Computed values

[revTPSS] beta′-TaRu, biaxially strained by -1% in the (110) plane: mean atomic volume = 15.4 Å^3/atom [experimental value: unstrained TaRu (P4/mmm): volume 15.96 Å³/atom (diffraction)]